First-principles data

| Compound | Space group | System | Functional | Result | experimental value |
|---|---|---|---|---|---|
| Lu2IrNi3 | R-3m, no. 166 | - | DFT (PBEsol) | lowest optical phonon at the zone centre (negative if imaginary) 90.06 cm⁻¹ | - |
| IrSnSe4 | C2/m, no. 12 | - | DFT (LDA) | density of states within about 0.2 eV of the Fermi level 0.648 states/eV per atom | - |
| TiAg2 | P6/mmm, no. 191 | - | DFT (r2SCAN) | density of states within about 0.2 eV of the Fermi level 0.795 states/eV per atom; mean Fermi velocity 4.075 10⁵ m/s; shear modulus (Hill average) 39.43 GPa; Young's modulus (Hill average) 106.8 GPa; elastic constant C11 199.8 GPa; elastic constant C12 108.1 GPa | - |
| rhombohedral BaTiO3 | - | uniaxial ε_[11-20] = +1.5%, ε_⊥ = 0 | DD-PBE0 | calculated band gap 3.87 eV | BaTiO3 (P4mm): band gap = 3.2 eV (undoped) |
| Fe3AlNi2 | P3m1, no. 156 | - | HISS | volume 12.9 Å³ per atom | - |
| Li3ClI2 | Imm2 | +0.75% biaxial strain in the (001) plane | DFT (PBEsol) | energy relative to the unstrained cell 0.130 meV/atom; mean in-plane stress, positive in tension 0.101 GPa | - |
| Sr2CdI6 | P-31m | - | HSE06+D3 | lowest optical phonon at the zone centre (negative if imaginary) 17.92 cm⁻¹ | - |
| MgCd2Te3 | P-3m1, no. 164 | - | DFT (r2SCAN) | density 6.324 g/cm³; mean distance to the nearest neighbour 3.013 Å; lattice constant a 4.275 Å; lattice constant c 10.48 Å; mean distance from the Te site to its 6 nearest neighbours 3.024 Å | - |
| Cs2MgZnAg2Se4 | C222, no. 21 | - | DFT (PBEsol) | electron effective mass 0.26 electron masses | - |
| ZnSe | P63/mmc, no. 194 | - | PET-OMAD-S (machine-learned potential) | formation energy -0.40 eV per atom | ZnSe (F-43m): formation enthalpy = -160 kJ/mol (298 K, thermochemical tables) |
| Ag2ZnSnS4 | I-42m, no. 121 | +1.5% biaxial strain parallel to (001) | WC | lowest optical phonon at the zone centre (negative if imaginary) 37.02 cm⁻¹ | - |
| VMo2AlC2 | P63/mmc | - | DFT (PBEsol) | bulk modulus 241 GPa | - |